1. B2 cobalt aluminide: PBE lattice constant a 2.851 Å, density 6.155 g/cm³, mean distance to the nearest neighbour 2.469 Å, shortest distance from Al to its first shell of neighbours 2.469 Å, longest distance from Al to its first shell of neighbours 2.469 Å; vs experimental value: a = 2.86 Å, density 6.04 g/cm³ (cubic, theoretical density)
2. boron thiophosphate [No. 23], +3.6% biaxial strain in the (001) plane, other dimensions held: CHGNet 0.3.0+D3(BJ) (machine-learned potential) (remark: doubtful: it relaxed to a cell whose proportions differ from the given one's by over 8%) energy relative to the unstrained cell 3.457 meV/atom, mean in-plane stress, positive in tension 0.820 GPa
3. MnBO$_3$ [No. 167]: r2SCAN net moment 0.80 μB/atom
4. HfNbCN [P-6m2]: PBEsol density of states within about 0.2 eV of the Fermi level 0.392 states/eV per atom, mean Fermi velocity 5.992 10⁵ m/s
5. FeCo [R-3m]: PBE density of states within about 0.2 eV of the Fermi level 0.971 states/eV per atom, mean Fermi velocity 3.112 10⁵ m/s, spin polarisation near the Fermi level -58.12 %, largest spin moment on one atom 2.382 μB; vs experimental value: FeCo (Pm-3m): ordered moment 2.9 μB (for Fe)
6. B2 AuMg [No. 221], +3.6% uniaxial strain along [001], other dimensions held: PET-OMat-S (machine-learned potential) (remark: without LO-TO splitting) top optical phonon 174 cm-1
7. Sc$_3$GaO$_6$ [No. 146], +3% biaxial strain in the (11-20) plane, other dimensions held: PBEsol0 calculated band gap 6.50 eV
8. FeCo$_2$Pt$_2$ [No. 139], on the lattice of FeCo2Ni2: PBEsol net moment 0.90 μB/atom
9. thallium antimony telluride [No. 123]: PBE density of states within about 0.2 eV of the Fermi level 0.572 states/eV per atom, mean Fermi velocity 7.586 10⁵ m/s
10. Ba2BiTaO6 [R-3], +2% biaxial strain in the (0001) plane: PBE strain normal to the (0001) plane -1.702 %
11. NaBaCeSbO6 [No. 216], uniaxial [111] strain of -1.5%, laterally clamped: PBEsol energy relative to the unstrained cell 2.292 meV/atom, uniaxial stress, positive in tension -3.139 GPa
12. MgZnW$_2$O$_8$ [No. 3]: B3LYP calculated smallest direct gap 4.700 eV
13. Pb$_5$S$_2$Se$_3$ [No. 166]: PBE energy of formation -0.56 eV/atom
14. TlGaSTe [No. 6]: PBE energy of formation -0.23 eV/atom
15. RbInBr$_4$ [No. 14]: PBEsol density 4.208 g/cm³, mean distance to the nearest neighbour 2.755 Å, lattice constant a 7.994 Å, lattice constant b 7.215 Å, lattice constant c 7.139 Å, β of the conventional cell 94.77 °
16. Sn$_3$PbO$_4$, 2D form, -0.8% uniaxial strain in its plane, at right angles to a shortest lattice vector: PBEsol (remark: doubtful) ionization energy 5.48 eV
17. CdBe$_2$N$_2$ [No. 164]: GW (G₀W₀@LDA) calculated band gap 2.51 eV
18. 3C-silicon carbide, -3% biaxial strain in the (001) plane, other dimensions held: PBE energy relative to the unstrained cell 32.04 meV/atom, mean in-plane stress, positive in tension -17.31 GPa
19. Co15Al4 [P4/mmm], -1% biaxial strain in the (001) plane: MEAM (force field) volume 11.9 Å³/atom
20. cuprite (cuprous oxide), +1.5% uniaxial strain along [110]: PBEsol density 6.197 g/cm³, mean distance to the nearest neighbour 1.840 Å, shortest distance from Cu to its first shell of neighbours 1.839 Å, longest distance from Cu to its first shell of neighbours 1.841 Å, mean transverse strain -0.743 %; vs experimental value: unstrained Cu2O (Pn-3m): density 6.1 g/cm³
21. CoCu [No. 8]: SevenNet-l3i5 (machine-learned potential) volume 11.5 Å³/atom
22. Mg$_3$Zn$_3$Al$_4$N$_8$ [No. 5]: HSE06@PBE calculated smallest direct gap 3.428 eV
23. beta-MoSi2 [P6222]: HSE06 calculated smallest direct gap 1.140 eV
24. CdHgSn$_2$S$_4$ [No. 156]: HSE06 calculated band gap 0.00 eV